When orthorhombic LiPo4Te3 in Immm, No. 71 is calculated with r2SCAN+rVV10, the net moment is 0.00 μB/atom.

We ran r2SCAN meta-GGA on hexagonal InTi3N2 in P6_3/mmc, No. 194 and found that its net moment is 0.00 μB/atom.

We ran DFT (PBEsol) on hexagonal LuHfInN in P6_3mc, No. 186 and found that its net moment is 0.00 μB/atom.

We ran r2SCAN meta-GGA on α-Co in P6_3/mmc, No. 194 and found that its net moment is 1.75 μB/atom. Experimentally, it has a saturation moment per atom of 1.71 μB.

We ran r2SCAN+rVV10 on rhombohedral ErOCl in R-3m, No. 166 (remark: 4f moments left out) and found that its net moment is 0.00 μB/atom.

We ran r2SCAN meta-GGA on tetragonal V5NiSi2 in P-4m2, No. 115 and found that its net moment is 0.13 μB/atom.

We ran DFT (PBEsol) on tetragonal RuZn5 in I4/m, No. 87 and found that its net moment is 0.00 μB/atom.

When trigonal CaAu6Bi2 in P-3m1, No. 164 is calculated with DFT (PBEsol), the net moment is 0.00 μB/atom.